First-principles data

PBE gives Sn substituting for Al (next to 6 Al and 6 Mo) in Ti3Mo3Al2C4 [P3m1] (25% Sn) a DOS near E$_F$ (about ±0.4 eV) of 0.473 states/eV per atom.

PBE predicts that WMoNa$_4$O$_8$ [F$\bar{4}$3m, no. 216] has a V/N of 14.0 A^3/atom.

PBE0@PBE predicts that Ga$_6$SeS$_5$ [Cm, no. 8] has a calculated minimum direct band gap of 2.776 eV.

PET-MAD-S 1.6 (machine-learned potential) gives silver monochloride [F$\bar{4}$3m, no. 216] a V/N of 26.9 A^3/atom. When AgCl (Fm-3m) is measured, the volume is 21.33 Å³/atom (diffraction).